Simulation summary

When PbMgSeTe (space group R3m) is calculated with LDA (remark: doubtful: the gap is so narrow that the bands may be inverted), the electron effective mass is 0.21 m_e.

We ran PBEsol on NiAs-type SnCu (space group P63/mmc) and found that its N(E) within ~0.2 eV of E_F is 0.329 states/eV per atom, its average Fermi velocity is 11.60 10⁵ m/s, its shear modulus (VRH average) is 39.47 GPa, its VRH Young's modulus is 103.5 GPa, its c11 is 132.7 GPa and its c12 is 84.11 GPa.

When MgCu2 (space group P6/mmm) is calculated with PBEsol, the density is 6.042 g/cm3, the nearest-neighbor distance averaged over all atoms is 2.524 Å, the a-axis length is 4.202 Å, the c-axis lattice parameter is 2.721 Å and the ⟨d⟩ from the Mg site to its 12 NNs is 2.771 Å. Experiment gives MgCu2 (Fd-3m) a density of 5.7924 g/cm³ (single crystal, 200 K).

When TiSb2 (space group I4/mcm) is calculated with MACE-MPA-0 (machine-learned potential), the E_form is -0.4 eV atom⁻¹.

We ran LDA on AuCu3-type YIn3 (space group Pm-3m) (P = 4 GPa) and found that its atomic volume is 22 A^3/atom. Experiment gives YIn3 (Pm-3m) at ambient pressure a volume of 24.33 Å³/atom (diffraction).

When fluorite-type AuGa2 is calculated with PW91, the atomic volume is 20 A^3/atom. In experiments on it, the volume is 18.57 Å³/atom (diffraction).

When RuCuAl2 (space group P4/mmm) is calculated with PET-OMat-S (machine-learned potential), the shear modulus (VRH average) is 86.48 GPa, the VRH Young's modulus is 218.5 GPa, the c11 is 244.8 GPa, the c12 is 115.1 GPa, the c13 is 103.6 GPa and the c33 is 250.2 GPa.

When NaCl is calculated with PBEsol, the a-axis length is 5.611 Å, the density is 2.198 g/cm3, the nearest-neighbor distance averaged over all atoms is 2.805 Å and the average distance from Cl to its 6 nearest neighbors is 2.805 Å. In experiments on it, a = 5.639 Å (sodium chloride structure, 298 K) and the density is 2.17 g/cm³ (halite, from specific gravity).

When NaGaTe2 (space group I-42d) is calculated with PBEsol, the lowest zone-centre optic mode frequency (negative when imaginary) is 29.47 cm-1.

When ordered Sc0.5In0.5N (space group P-4m2) (+1% equibiaxial strain in (001)) is calculated with PBEsol on HSE06 bands with spin–orbit coupling, the 300 K electron mobility averaged over x, y and z is 627.2 cm² V⁻¹ s⁻¹, the average in-plane electron mobility at 300 K (strain plane) is 685.9 cm² V⁻¹ s⁻¹, the electron mobility μ_e normal to the strain plane at 300 K is 509.8 cm² V⁻¹ s⁻¹, the hole mobility μ_h at 300 K (averaged over directions) is 41.53 cm² V⁻¹ s⁻¹, the μ_p (∥ strained plane, avg., 300 K) is 39.27 cm² V⁻¹ s⁻¹ and the μ_p normal to the strained plane at 300 K is 46.06 cm² V⁻¹ s⁻¹.

We ran WC on ZrMo2 (space group Fd-3m) (constrained to the ZrZn2 lattice) and found that its calculated band-gap energy is 0.0 eV. In the lab, unstrained ZrMo2 (Laves, Fd-3m) shows a band gap of 0 eV (a metal, no gap).

When SrIr2 (space group Fd-3m) (-1.5% biaxial strain in the (001) plane) is calculated with PBEsol, the bulk resistivity × MFP, c direction is 17.79 10⁻¹⁶ Ω m², the E_strain is 5.292 meV per atom and the mean in-plane normal stress in the tension-positive convention is -3.230 GPa.